GaBAs2 (P3m1), +1.2% biaxial strain in the (0001) plane / DFT-PBEsol / lowest optical-branch frequency at the BZ center (negative for an imaginary mode): 75.26 cm^-1 / directionally averaged lattice thermal conductivity κL at room temperature: 39.29 W/(m·K) / basal-plane (⊥ c) lattice thermal conductivity at room temperature: 42.06 W/(m·K) / κL,c(300 K): 33.74 W/(m·K) / average κL at room temperature (isotopically pure): 40.33 W/(m·K)
ZnCd2HgS4 (P-42m) / DFT (r2SCAN) / computed direct band gap: 1.178 eV
HfZrAl (Pm) / hybrid DFT (HSE06) / computed band gap: 0.00 eV
InGaAl4N5As (Cm) / DFT-PBEsol / electronic density of states near the Fermi level (within about 0.4 eV): 0.081 states/eV per atom / polycrystalline shear modulus in the Voigt-Reuss-Hill approximation: 65.30 GPa / Hill Young's modulus EH: 170.6 GPa / maximum phonon frequency at Γ (simulation cell): 740.4 cm^-1 / mixing enthalpy with respect to Cm Ga2Al4N5As and Cm In2Al4N5As: -13.00 meV/atom / isotropic Poisson ratio (VRH): 0.306
Sr2Pt2In (Immm) / PET-OMat-S (machine-learned potential) / atomic volume: 25.8 Å³/atom [measured: Sr2Pt2In (C2/c): volume 24.86 Å³/atom (diffraction)]
alpha-Ti (P63/mmc) / DFT-PBEsol (remark: doubtful) / room-temperature resistivity: 54.8 μΩ·cm [measured: resistivity 42 μΩ cm (bulk)]
XeBr2 (I4/mmm) / HSE06+D3 / atomic volume: 54.1 Å³/atom
CuPt-ordered InGaP2 (R3m) / DFT-PBEsol / computed direct band gap: 0.658 eV [measured: band gap 1.85 eV (CuPt-ordered, 298 K, ordered alloy, smallest gap observed)]
ZnPb4Se2Te3 (I-4m2) / r2SCAN+rVV10+SOC / ΔEf: -0.23 eV per atom
B19 TiPt (Pmma), +1.5% uniaxial strain along [001] / DFT-PBEsol / atomic volume: 15.2 Å³/atom [measured: unstrained TiPt (Pm-3m): volume 16.26 Å³/atom (diffraction)]
Bi2STeI2 (P3m1) / DD-RSH-CAM / computed direct band gap: 1.841 eV
Hf2TiCN2 (Imm2) / SevenNet-l3i5 (machine-learned potential) / ΔEf: -1.53 eV per atom
CaAl2S4 (Cccm) / DFT-PBEsol (remark: doubtful) / hole effective mass mh* harmonically averaged over directions: 0.746 m₀
β-Y2Si2O7, +2% biaxial strain in the (001) plane / MACE-MPA-0 (machine-learned potential) / atomic volume: 13.7 Å³/atom [measured: unstrained Y2Si2O7 (C2/m): volume 12.92 Å³/atom (280 K, diffraction)]
SrCuGe3 (I4mm) / DFT-PBEsol (remark: without LO-TO splitting) / maximum zone-center phonon frequency (no LO-TO splitting): 224 cm^-1
AlB2-type ScB2, +3% uniaxial strain along [0001], other dimensions held / SevenNet-0 (machine-learned potential) (remark: without LO-TO splitting) / maximum zone-center phonon frequency (no LO-TO splitting): 576 cm^-1
Na2HgSiS4 (I-42m), -1.5% uniaxial strain along [110] / hybrid DFT (HSE06) / computed direct band gap: 2.834 eV / ΔE vs. the undeformed cell: 1.119 meV/atom / σ (uniaxial, tension positive): -0.989 GPa
Ba2SrSO6 (Fm-3m) / PET-OMAD-S (machine-learned potential) / polycrystalline shear modulus in the Voigt-Reuss-Hill approximation: 64.38 GPa / Hill Young's modulus EH: 163.8 GPa / elastic stiffness c11: 221.1 GPa / elastic stiffness c12: 69.27 GPa / elastic stiffness c44: 57.67 GPa / isotropic Poisson ratio (VRH): 0.272
Fe2C (I4/mcm), on the lattice of Fe2B / DFT-PBEsol (remark: without LO-TO splitting) / maximum zone-center phonon frequency (no LO-TO splitting): 377 cm^-1
K3TaSeTe3 (R3m), +0.8% uniaxial strain along [1-100] / hybrid DFT (HSE06) (remark: without LO-TO splitting) / maximum zone-center phonon frequency (no LO-TO splitting): 285 cm^-1
ordered Sc0.5Al0.5N (R3m) / optB88-vdW / atomic volume: 12.5 Å³/atom
BaSrSnGe (Amm2) / DFT-PBEsol / ΔEf: -0.69 eV per atom
FePdNi4 (F-43m) / hybrid DFT (HSE06) (remark: doubtful: the run may have ended in a false, metastable or unconverged electronic or spin state; without LO-TO splitting) / maximum zone-center phonon frequency (no LO-TO splitting): 397 cm^-1
MgZn5S4Te2 (Cm) / hybrid DFT (HSE06) / lowest optical-branch frequency at the BZ center (negative for an imaginary mode): 46.60 cm^-1